[SevenNet-0 (machine-learned potential)] indium silver oxide (InAgO) (F-43m): volume = 16.4 Å³/atom
[MACE-MPA-0 (machine-learned potential)] SiO2 (silica) (C2/c): volume = 15.8 Å³/atom; vs measured: volume = 17.22 Å³/atom (diffraction)
[PBE] H4CoO2BrCl (Cm), spins alternating (010) planes: volume = 14.4 Å³/atom
[r2SCAN] scheelite-type zirconium silicate, +2% biaxial strain in the (100) plane, other dimensions held: hole effective mass mh* harmonically averaged over directions = 1.507 m_e